At the DFT (r2SCAN) level, a neutral Cu vacancy in Cu2CdSiSe3S in Cm (Cu-rich) shows a ΔEf of 0.26 eV. According to DFT (r2SCAN), a (121)-oriented surface of orthorhombic Ru3MoP2 in Pmc21, no. 26 has a surface energy σ of 2.22 J m-2. According to the study of a defect in DD-RSH-CAM (with r²SCAN's lattice and size correction), a N interstitial defect in orthorhombic Sc2Se3 in Fddd, no. 70 has a donor level below the CBM (DD-RSH-CAM) of 1.55 eV, an acceptor charge transition level (CTL) of the defect above EV in DD-RSH-CAM of 0.44 eV and a depth of the deepest CTL from the closest band edge (DD-RSH-CAM functional) of 0.44 eV. According to HSEsol, cubic Bi8Ni8MoY7 in F-43m, no. 216 has a mass per unit volume of 9.38 g/cm³ and a signed distance to the hull of all other phases (positive above) of 101 meV/atom. At the DFT (r2SCAN) level, the (211) surface of ZrGe in Pnma shows a WF of 3.78 eV. According to DFT (r2SCAN), a neutral S vacancy in Tl2CuNbS4 in C2/c has a vacancy-induced change in total magnetic moment of 0.00 Bohr magnetons. According to r²SCAN+rVV10, rhombohedral VS2 in R3m, no. 160 (remark: the magnetic order is undecided) has a max. atomic moment of 0.91 Bohr magnetons, a saturation magnetisation μ_0M_s of 0.22 T, an unsigned degree of spin polarisation at EF of 37 % and a magnetic energy difference ΔE = E_other − EFM (lowest-energy other order) of -1 meV per magnetic atom. At the DFT (r2SCAN) level, a (021)-oriented surface of orthorhombic Au5Pd6Zr in Cmmm, no. 65 shows a surface energy σ of 1.51 J m-2. According to DFT (r2SCAN), a (100)-oriented surface of cubic Hf4BN3 in Pm-3m, no. 221 has a r2SCAN E_ads(H2, molecular) of -0.21 eV. At the DFT (r2SCAN) level, InSn2Te3 in P-3m1 shows a shear modulus of elasticity of 21 GPa and a Young's modulus E of 55 GPa. At the DD-r²SCANH with spin-orbit coupling level, Ag8Ge4TeSe4S7 in P1 shows a theoretical band gap Eg of 1.43 eV. At the hybrid DFT (HSE06) level, tetragonal SnCdLi2Te4 in I-4, no. 82 shows a theoretical smallest direct gap of 1.96 eV. According to DFT (r2SCAN), lammerite (Cu3As2O8) has a magnetic moment per atom of 0.00 μB/atom. According to r²SCAN+rVV10, La5Ge2Bi2 in Cmce (remark: the magnetic order is undecided) has a max. atomic moment of 0.10 Bohr magnetons, a saturation magnetisation μ_0M_s of 0.03 T, an unsigned degree of spin polarisation at EF of 34 % and a magnetic energy difference ΔE = E_other − EFM (lowest-energy other order) of 1 meV per magnetic atom. According to r²SCAN+rVV10, monoclinic Ag3In2P3O12 in C2/c, no. 15 has a theoretical band gap Eg of 1.75 eV. At the r²SCAN+rVV10 level, triclinic ZnN2H4Te in P1, no. 1 shows a cell volume per atom of 12.8 A^3/atom. Experimentally, ZnN2H4Te (P21) has a volume of 13.15 Å³/atom (293 K, diffraction).